Computed values

At the GGA-PBEsol level, a sheet of ordered ZrSe1.5S0.5 (biaxial strain ε∥ = -3%) shows an energy relative to the unstrained cell of 20.10 meV/atom and a mean in-plane stress, positive in tension of -2.750 N/m.
At the GW (G0W0 from PBE) level, antifluorite Li2S (Fm-3m, cubic) (-2% biaxial strain parallel to (001)) shows a theoretical smallest direct gap of 6.198 eV.
At the GGA-PBEsol level, C14 ScFe2 (P6_3/mmc, hexagonal) (magnetic moments reversed on every other (11-20) plane) shows a volume of 13.0 Å³ per atom. In experiments on ScFe2 (Fd-3m), the volume is 14.53 Å³/atom (diffraction).
According to GGA-PBE, orthorhombic Ni1 Pt1 Si2 (Pmc2_1, orthorhombic) has a longest distance from Pt to its first shell of neighbours of 2.823 Å.
At the r²SCAN level, monoclinic ordered Ge0.5Si1.5C3 (Cm, monoclinic) (+2.4% biaxial strain parallel to (010)) (remark: doubtful) shows an energy relative to the unstrained cell of 9.934 meV/atom.
At the HSE level, TaNbV2O10 (Pm) shows a theoretical band gap of 3.12 eV.
At the GFN1-xTB (tight binding) level, monoclinic S2 W1 (P2_1/c, monoclinic) shows a volume of 17.1 Å³ per atom. In experiments on S2 W1 (R3m), the volume is 17.74 Å³/atom (diffraction).
At the PET-OMat-S (machine-learned potential) level, CrNiC2O6 (R-3) shows a lowest optical phonon at the zone centre (negative if imaginary) of -98.06 cm⁻¹.
According to GGA-PBE, tetragonal Cu2 Se4 Ti1 Zn1 (I-42m, tetragonal) (remark: doubtful: it includes the strain energy of another functional's geometry) has a formation energy of -0.58 eV per atom.
According to AM05, monoclinic Ge1 O6 Si1 Ti1 (P2, monoclinic) has a theoretical smallest direct gap of 4.257 eV.
According to GGA-PBE, trigonal Ba1 C1 Cd2 Se1 (P3m1, trigonal) (remark: doubtful) has an elastic constant C44 of 30.48 GPa, a Poisson's ratio (Hill average) of 0.274, a longitudinal speed of sound in a polycrystal of 3.694 km/s, a transverse speed of sound in a polycrystal of 2.060 km/s and an elastic Debye temperature of 235.5 K.
According to GGA-PBEsol, monoclinic ordered Zr0.5Ti0.5C (C2/m, monoclinic) has a density of states within about 0.2 eV of the Fermi level of 0.154 states/eV per atom.